Calculated properties

formula  space group  case  expt.  theory  remark  result
rhombohedral ZnMgO<sub>2</sub>  #166  F dopant on an O site, under -1.5% of biaxial strain in the (0001) plane ({111} on the underlying cubic axes), 1 in 26  ZnMgO2 (alloy, P63mc): band gap 4.5 eV (film)  mBJ  -  calculated max. energy gap near E<sub>F</sub> 4.389 eV; calculated energy gap between occupied and unoccupied states 0.000 eV
Al2In4Te3Se3  -  sheet  -  DFT-r2SCAN  -  formation enthalpy -0.58 eV/atom
chalcopyrite GaInP<sub>2</sub>(110) surface  -  6.0 Å film  -  DFT-PBEsol  -  surface energy 0.82 J m-2
wurtzite gallium arsenide(10-10) surface  -  14.0 Å film  GaAs (F-43m): electron affinity 4.07 eV (p-type)  PBE0@PBE  -  E<sub>vac</sub> − E<sub>CBM</sub> 3.59 eV
Sc2TeSe  P3m1  S substituting for Te (site 2 of 3), 1 in 9  -  DFT-r2SCAN  -  D(E) averaged from about 0.4 eV below to about 0.4 eV above E<sub>F</sub> 0.510 states/eV per atom
tetragonal tantalum tetratelluride(110) surface  #124  9.2 Å film  -  DFT-r2SCAN  -  average nearest-neighbor distance 2.840 Å; film thickness t from the outermost nuclear positions 8.463 Å; shortest interatomic distance 2.804 Å
triclinic SiCO<sub>4</sub>  #1  -  -  HSE06@PBE  -  calculated electronic band gap 8.34 eV
orthorhombic NiCoV<sub>2</sub>SiGe  #24  -  -  SevenNet-l3i5 (machine-learned potential)  -  formation enthalpy -0.35 eV/atom
hexagonal Ti<sub>5</sub>Ge<sub>3</sub>  #193  -  a = 7.537, c = 5.223 Å (Mn5Si3 type, X-ray diffraction)  DFT-PBEsol  -  lattice parameter a 7.499 Å; c 5.146 Å
CdI2-type hafnium diselenide  -  2D form, 2 layers  -  r2SCAN+rVV10  -  E<sub>vac</sub> − E<sub>CBM</sub> 5.06 eV
tetragonal CuBiSeO(100) surface  #129  5.8 Å film  -  LDA+U  doubtful: it includes the strain energy of another functional's geometry  surface energy 0.96 J m-2
monoclinic Al<sub>5</sub>GaN<sub>6</sub>  #8  Sn dopant on an Al site (site 2 of 5), 1 in 10  -  LAK  doubtful: it includes the strain energy of another functional's geometry  ΔE<sub>sub</sub> 6.18 eV